Simulation summary

epsilon-Co3N, As substituting for N, 1/6 substitution
functional: r²SCAN+rVV10
density of states N(E) averaged over approximately E_F ± 0.4 eV: 0.852 states/eV per atom
spin polarization near E_F: -47.84 %
total magnetic moment per cell: 23.66 μ_B
largest local magnetic moment (spin contribution): 1.413 μ_B

Ag2Cu7 intermetallic (space group I4/mmm), (110) facet, 7.7 Å thick film
functional: DFT-LDA
density of states N(E) averaged over approximately E_F ± 0.2 eV: 0.312 states/eV per atom

Hf3Zn2 intermetallic (space group P4/mmm), (110) facet, 4.6 Å thick film
functional: HSE06 hybrid DFT
vacuum work function: 4.24 eV

strontium calcium mercury phosphide (SrCaHgP2) (space group Cmc2_1), (010) facet, 8.3 Å thick film
functional: DFT (PBEsol)
computed VBM–CBM gap: 0.54 eV

PoHgSe2 (space group C2/m)
functional: HSE06+D3
remark: doubtful
average electron effective mass: 0.42 m_e

copper tin chloride (Cu2SnCl6), neutral Cu vacancy defect in a sheet, calculated in a cell of 36 atoms
functional: DFT-LDA
remark: doubtful
vacuum work function: 6.57 eV

Ni6ZnSn intermetallic (space group P-6m2), neutral antisite Zn on the Ni sublattice (site 2 of 2), calculated in a cell of 24 atoms
functional: HISS
remark: doubtful
spin polarization near E_F: -8.91 %
total magnetic moment per cell: 10.03 μ_B

calcium platinum copper germanide (Ca2Pt4CuGe3) (space group P-4m2), neutral Ca vacancy defect, 30-atom host supercell, chemical potentials taken from the elemental phases
functional: DFT (PBEsol)
ΔE_f: 3.46 eV

Ga4TeS3 (space group Cm), two-dimensional (2D) nanosheet, number of layers: 2
functional: PET-OMAD-S+D3(BJ) (machine-learned potential)
cleavage energy E_cl: 0.45 J m-2

MgZr2Rh intermetallic (space group P4mm)
functional: HSE06 hybrid DFT
density of states N(E) averaged over approximately E_F ± 0.2 eV: 0.351 states/eV per atom
average band velocity magnitude at E_F: 5.252 10⁵ m/s

CsRb2TaS2Se2 (space group Fmm2)
functional: LAK
average electron effective mass: 1.10 m_e

Na2MnSiO4 (space group Pc), neutral Mn interstitial, 32-atom cell
functional: r2SCAN meta-GGA
largest atomic shift in the host crystal: 1.448 angstrom

SrRhNiGa2 intermetallic (space group I-4m2)
functional: OFR2
density of states N(E) averaged over approximately E_F ± 0.2 eV: 0.403 states/eV per atom

Ba3Cu2Fe2O5Se2 (space group Fmmm), Zn substituting for Cu, 1 in 4
functional: r2SCAN meta-GGA
remark: not the ground state
cell parameter a: 5.748 angstrom
unit-cell edge length b: 5.720 angstrom
lattice constant c: 29.03 angstrom
mean distance between the dopant and its 4 nearest neighbours: 2.497 angstrom
change in average atomic volume: 2.255 %

Hg3ZnS4 (space group P-43m), neutral S interstitial, 32-atom cell, from the pure elements
functional: r²SCAN+SOC
remark: doubtful: it includes the strain energy of another functional's geometry
ΔE_f: 1.44 eV

Ba2Au6ZnGa intermetallic (space group R-3m), Al substituting for Ga, 1/4 substitution
functional: r²SCAN+SOC
density of states N(E) averaged over approximately E_F ± 0.4 eV: 0.405 states/eV per atom

barium lanthanum ruthenium oxide (Ba2LaRuO6) (space group R-3)
functional: r²SCAN+D3(BJ)
remark: not the ground state
largest local magnetic moment (spin contribution): 1.820 μ_B
experiment: Ba2LaRuO6 (P-1): ordered moment = 1.96 μB (powder, for Ru, neutron diffraction)

AgH3NBr (010) (space group P2_1/m), 8.9 Å thick film
functional: r²SCAN+D3(BJ)-ATM
ionization potential: 5.39 eV

TiTaSn intermetallic (space group I4/mmm), (001) facet, 14.6 Å thick film
functional: r2SCAN meta-GGA
vacuum work function: 4.03 eV

strontium vanadium oxide (SrV3O7) (space group Pmmn)
functional: r²SCAN+D3(BJ)-ATM
largest local magnetic moment (spin contribution): 0.779 μ_B

Sc2Cu2Bi intermetallic (space group P4/mbm), (101) facet, 6.7 Å thick film
functional: r²SCAN+SOC
remark: doubtful: it includes the strain energy of another functional's geometry
γ_surf: 1.22 J m-2

Zn3CdS3Se (space group P3m1)
functional: TM
computed largest energy gap near the Fermi level: 1.510 eV
computed E_gap (HOMO-LUMO): 1.510 eV

Sn2La6NO (space group Fm-3m), P substituting for N, 1/4 substitution
functional: r²SCAN+SOC
density of states N(E) averaged over approximately E_F ± 0.4 eV: 0.772 states/eV per atom

Y4N3 (space group I4/mmm), (100) surface, 12.2 Å film
functional: SOGGA
density of states N(E) averaged over approximately E_F ± 0.2 eV: 0.330 states/eV per atom